Computed values

r2SCAN+rVV10 predicts that NaCuCdS2 (#156) (at 1.5 GPa) has a volume of 19 Å³/atom.

r²SCAN gives Ti4Ga2S (#12) an energy of formation of -0.8 eV/atom.

HSE06 predicts that BeCdSiO4 (#82) has a computed smallest direct gap of 5.324 eV, a hole mass (harmonic mean over directions) of 1.775 m_e, a shear modulus (Hill average) of 59.34 GPa, a Young's modulus (Hill average) of 153.2 GPa, an elastic constant C11 of 223.9 GPa and an elastic constant C12 of 105.3 GPa.

SCAN+rVV10 gives PdIn (#191) a density of states within about 0.2 eV of the Fermi level of 0.372 states/eV per atom and an energy relative to the CsCl type structure of 17.47 meV/atom.

r2SCAN+D3(BJ) gives C6H6BIO2 (#2) a volume of 12 Å³/atom. Experiment gives C6H6BIO2 (P-1) a volume of 12.37 Å³/atom (193 K, diffraction).

SevenNet-0 (machine-learned potential) gives CrAl5 (#189) a lowest optical phonon at the zone centre (negative if imaginary) of 111.0 cm⁻¹.

PET-MAD-S 1.6 (machine-learned potential) predicts that HfZrAg8 (#12) (remark: without LO-TO splitting) has a top optical phonon of 194 cm-1.

r2SCAN+D3(BJ) predicts that 6R-TaS2 (-4.5% biaxial strain in the (0001) plane, other dimensions held) has a density of states within about 0.2 eV of the Fermi level of 0.505 states/eV per atom, an energy relative to the unstrained cell of 69.68 meV/atom and a mean in-plane stress, positive in tension of -13.86 GPa.